Simulation summary

In experiments on ZnS (P63mc), the band gap is 3.84 eV (6H).
Task: estimate the HSE06@PBE result for 6H-ZnS (space group P63mc).
Answer: calculated minimum direct band gap 3.449 eV

Task: estimate the PBE+D3(BJ) result for Zr2N2ClBr (space group Pmm2) (on the lattice of Ti2N2ClBr).
Answer: calculated minimum direct band gap 2.268 eV

In experiments on unstrained MgSiO3 (enstatite, Pbca), the band gap is 8.8 eV (300 K, normal-incidence specular reflectance).
Task: estimate the PBE result for ilmenite-type magnesium metasilicate (-3% biaxial strain in the (0001) plane).
Answer: calculated minimum direct band gap 6.514 eV

Q: What does PBE0@PBE give for cubic perovskite KPbCl₃?
A: The calculated minimum direct band gap is 3.461 eV.

Q: What does optB88-vdW give for trigonal Sc₂Ge₂Se₅ (space group P3̄m1, #164)?
A: The calculated minimum direct band gap is 0.958 eV.

Task: estimate the LAK result for tetragonal HfGeSi₂O₈ (space group I4̄m2, #119) (on the lattice of HfSnSi2O8).
Answer: calculated minimum direct band gap 1.679 eV

Task: estimate the r²SCAN result for CsKPb2Br6 (space group P4/mmm).
Answer: calculated minimum direct band gap 1.933 eV

Task: estimate the PBEsol+D3(BJ) result for tetragonal lanthanum oxychloride (+1.5% biaxial strain in the (100) plane).
Answer: calculated minimum direct band gap 4.058 eV

Q: What does HSE06@PBE give for rhombohedral Zn₂STe (space group R3m, #160) (+1.6% biaxial strain in the (0001) plane)?
A: The calculated minimum direct band gap is 1.163 eV.

Experimentally, FeSi (cubic FeSi (B20), P213) at ambient pressure has a smallest direct gap of 0.07 eV (single crystal, 7 K, spectroscopic ellipsometry).
Task: estimate the HSE06 result for naquite (iron monosilicide) (at 8 GPa) (remark: doubtful: the step to a band edge, which was taken from another method's bands, may not hold here).
Answer: calculated minimum direct band gap 1.399 eV

Task: estimate the HSE06@PBE result for a two-dimensional crystal of Bi₃SbS₃Te₃ (+1% biaxial strain in its plane).
Answer: calculated minimum direct band gap 1.536 eV

Q: What does rev-vdW-DF2 give for orthorhombic Pb₂ZnF₆ (space group Immm, #71) (on the lattice of Sn2ZnF6)?
A: The calculated minimum direct band gap is 3.836 eV.

Q: What does HSEsol give for a sheet of BN (-2.4% uniaxial strain along a shortest lattice vector)?
A: The calculated minimum direct band gap is 6.135 eV.

Task: estimate the AM05 result for orthorhombic HfZrTi₂O₈ (space group Pmm2, #25).
Answer: calculated minimum direct band gap 2.202 eV

Experimentally, unstrained Ru2Ge3 (tetragonal high-temperature phase, P-4c2) has a band gap of 0.34 eV (high-temperature phase, gap derived from resistivity, resistivity vs temperature).
Task: estimate the HSE06@PBE result for Ru2Ge3 (space group P-4c2) (-0.75% biaxial strain in the (001) plane).
Answer: calculated minimum direct band gap 0.886 eV

Task: estimate the PBE0@PBE result for tetragonal HZO (space group P4/mmm, #123).
Answer: calculated minimum direct band gap 6.007 eV

Q: What does PBE0@PBE give for BaSeO4 (space group F-43m)?
A: The calculated minimum direct band gap is 6.120 eV.

As measured, BaSe (Fm-3m) has a smallest direct gap of 3.66 eV (NaCl type, single crystal, 2 K, direct gap at X point).
Task: estimate the LDA result for NaCl-type barium selenide.
Answer: calculated minimum direct band gap 2.271 eV

Task: estimate the r²SCAN result for rhombohedral BaCdF₄ (space group R3̄m, #166).
Answer: calculated minimum direct band gap 5.019 eV

Task: estimate the HSE06 result for trigonal SnSi₃ (space group P3m1, #156).
Answer: calculated minimum direct band gap 0.583 eV

Task: estimate the GW (G0W0@PBE) result for LiYNCl (space group R3m).
Answer: calculated minimum direct band gap 4.755 eV

Q: What does HSE06@PBE give for GeSi2O6 (space group C222) (+1% biaxial strain in the (010) plane)?
A: The calculated minimum direct band gap is 6.572 eV.

Task: estimate the LDA result for trigonal Ge₃SSeTe (space group P3m1, #156).
Answer: calculated minimum direct band gap 0.290 eV

Task: estimate the r²SCAN result for monoclinic HfZrTiSiO₈ (space group P2, #3) (+2% biaxial strain in the (100) plane).
Answer: calculated minimum direct band gap 3.048 eV